orthorhombic MgSiN2 (Pna21): theory against experiment

Thermal expansion at 300 K. Calculations give 3.7 10⁻⁶/K with fully quasi-harmonic phonons in HSE06 (with r2SCAN's k-mesh correction), 4 10⁻⁶/K with r2SCAN, 3.6 10⁻⁶/K with a learned potential, quasi-harmonic to first order, on a structure that the potential relaxed and DFT didn't and 3.7 10⁻⁶/K with first-order quasi-harmonic phonons in HSE06 (with r2SCAN's k-mesh correction). Experiment gives 3.82 10⁻⁶/K (polycrystal, 300 K).

Mean speed of sound. Calculations give 6.65 km/s with r2SCAN. Experiment gives 6.65 km/s (polycrystal).